| crystal | symmetry | functional | remark | bulk elastic modulus [GPa] | measured |
|---|---|---|---|---|---|
| TiZrO | P3m1 | MACE-MPA-0 (machine-learned potential) | - | 186 | - |
| TiMo8 | C2/m, monoclinic | EAM (force field) | - | 238 | - |
| CsRbNaYCl6 | F-43m, cubic | PBEsol | - | 21 | - |
| Co5Ga6 | Immm, orthorhombic | MACE-MPA-0 (machine-learned potential) | - | 152 | - |
| YCuSi3 | P2/m, monoclinic | PET-MAD-S 1.6 (machine-learned potential) | - | 100 | - |
| ordered Mg0.2Cd0.8Se0.2Te0.8 | Cm, monoclinic | PET-OMat-S+D3(BJ) (machine-learned potential) | - | 41 | - |
| Ga2AlAs3 | P31m, trigonal | PBEsol | - | 70 | - |
| La2PtSe | P63/mmc, hexagonal | PET-OMAD-S (machine-learned potential) | - | 71 | - |
| ordered Sn0.25Ge0.75S0.25Te0.75 | Pm, monoclinic | SevenNet-l3i5 (machine-learned potential) | - | 29 | - |
| Ca2Pd3Si | R-3m, rhombohedral | HSE06 | - | 97 | - |
| Cd3HgS2Te2 | P3m1 | Stillinger-Weber (force field) | - | 48 | - |
| ScPtIn2 | I4/mmm | PBEsol | - | 85 | - |
| AgCo4MnTe7Se | R3m, rhombohedral | MACE-MPA-0 (machine-learned potential) | - | 61 | - |
| Hf2Ti2N | Cmmm | PBEsol | doubtful: it relaxed to a cell whose proportions differ from the given one's by over 8% | 151 | - |
| Mg3ZnGe2Si2O12 | P1 | MACE-MPA-0+D3(BJ) (machine-learned potential) | - | 119 | - |
| Sc2CuAuGa2 | Pmc21 | PET-MAD-S 1.6 (machine-learned potential) | - | 95 | - |
| CaCuO2 | Cmmm, orthorhombic | PBEsol | - | 135 | CaCuO2 (P4/mmm): bulk modulus = 96 GPa |
| Bi3SbTe2 | C2/c, monoclinic | SevenNet-0 (machine-learned potential) | doubtful: it relaxed to a cell whose proportions differ from the given one's by over 8% | 43 | - |
| Ba3MoO6 | C2/m, monoclinic | PBEsol | - | 98 | - |
| ordered AlIn1.5Ga0.5NAs2 | Cm, monoclinic | PET-OMAD-S (machine-learned potential) | - | 69 | - |
| VZnCd2Ga3 | C2/m, monoclinic | PBEsol | - | 94 | - |
| TaPt14Cu | P4/mmm, tetragonal | PBEsol | - | 280 | - |
| SnPt3S4Se4 | P-3m1 | rVV10 | - | 49 | - |
| MgY2Zn2Cd2 | C2/m | PET-MAD-S 1.6 (machine-learned potential) | - | 60 | - |
| YIr3Al2 | P6/mmm, hexagonal | r2SCAN | - | 190 | - |
| ordered Ba0.75Sr0.25Se0.75Te0.25 | Immm, orthorhombic | PET-OMAD-S (machine-learned potential) | - | 37 | - |
| SnC5Si2 | I-4 | SevenNet-0 (machine-learned potential) | - | 244 | - |
| CoNiCu4 | Cm, monoclinic | EAM (force field) | - | 132 | - |
| V3CrSe8 | R-3m, rhombohedral | rVV10 | - | 35 | - |
| Zr2TaSi2 | P4/mbm | HSE06 | - | 171 | - |
| V12AsP3 | Fm-3 | SevenNet-0 (machine-learned potential) | - | 180 | - |
| Ga2Al2TeSe5 | P1 | PET-OMat-S (machine-learned potential) | - | 27 | - |